Computed values

trigonal Mo3S5Te (P3m1, No. 156) by HSE06 -> calculated bandgap energy 0.0 eV
cubic RhPtAgAl (F-43m, No. 216), at 10 GPa by TM -> calculated bandgap energy 0.0 eV
Pt3Ag5 (Cmmm) by PBEsol -> ΔHf 0.0 eV/atom
rhombohedral Ti2InC (R3m, No. 160) by r²SCAN -> DOS near EF (about ±0.2 eV) 0.304 states/eV per atom, average Fermi velocity 4.529 10⁵ m/s
triclinic Pb4H6Cl10Si4 (P-1, No. 2), at 3 GPa by HSE06+D3 -> calculated minimum direct band gap 2.774 eV
orthorhombic CH4N2O (Pnma, No. 62) by GW (G0W0 from HSE06) -> calculated minimum direct band gap 8.371 eV
pyrite-type PbO2, +2% uniaxial strain along [111] by r²SCAN -> V/N 13 Å3/atom; vs measured: unstrained PbO2 (P42/mnm): volume = 13.88 Å³/atom (diffraction)
ScTaRu (Pmmm) by r²SCAN -> V/N 17 Å3/atom
orthorhombic Sr2Ti2O5 (Pmmm, No. 47), on the lattice of Ba2Ti2O5 by PBEsol+DMFT -> calculated bandgap energy 0.0 eV
MgMnSi (P4/nmm), +1.2% uniaxial strain along [001] by PBEsol -> calculated bandgap energy 0.0 eV
Rb4TiVF10 (C2/m) by MACE-MPA-0 (machine-learned potential) -> V/N 20 Å3/atom
monoclinic Au3BiSe4 (C2/m, No. 12) by r²SCAN -> ΔHf -0.1 eV/atom
orthorhombic Ba3N (Cmme, No. 67) by PBEsol -> DOS near EF (about ±0.2 eV) 1.099 states/eV per atom
tetragonal Ag12CuIn3 (P4/mmm, No. 123), -2.4% uniaxial strain along [110] by r²SCAN -> mean lateral strain ε_lat 0.796 %
LaYO3 (Imma) by r²SCAN -> GH 60.16 GPa, aggregate Young's modulus Y (VRH) 157.3 GPa, νH 0.307, polycrystalline longitudinal elastic wave velocity vl 6.041 km/s, vt (polycrystal) 3.187 km/s
rhombohedral AgNi8In3 (R3m, No. 160), at 7.5 GPa by PBEsol -> calculated bandgap energy 0.0 eV
orthorhombic Mn3FeV2Al2 (Fmmm, No. 69) by r²SCAN (remark: doubtful; without LO-TO splitting) -> ω_max(Γ) 370 cm^-1
tetragonal LaBiS (P4/nmm, No. 129) by PBEsol (remark: doubtful) -> DOS near EF (about ±0.4 eV) 0.209 states/eV per atom
tetragonal Sc2CrAu9 (P4/mmm, No. 123) by r²SCAN -> V/N 18 Å3/atom
trigonal In2PAs (P-3m1, No. 164), P-3m1 order with 25% unlike pairs by SCAN+rVV10 -> calculated bandgap energy 0.0 eV
monoclinic Fe7Ni3 (C2/m, No. 12), +2% uniaxial strain along [001] by MACE-MPA-0 (machine-learned potential) -> elastic strain energy 1.328 meV per atom, longitudinal stress in uniaxial tension (+) or compression (−) 1.469 GPa
tetragonal CsAuC2 (P42/mmc, No. 131) by r²SCAN -> calculated minimum direct band gap 2.106 eV
rhombohedral CaZnAsI (R-3m, No. 166), +1.8% shear strain between [1-100] and [0001] by r2SCAN+D3(BJ) -> me* 0.15 m0
Nb (Im-3m), +3.6% shear strain between [110] and [001] by r²SCAN -> DOS near EF (about ±0.2 eV) 1.481 states/eV per atom, average Fermi velocity 5.725 10⁵ m/s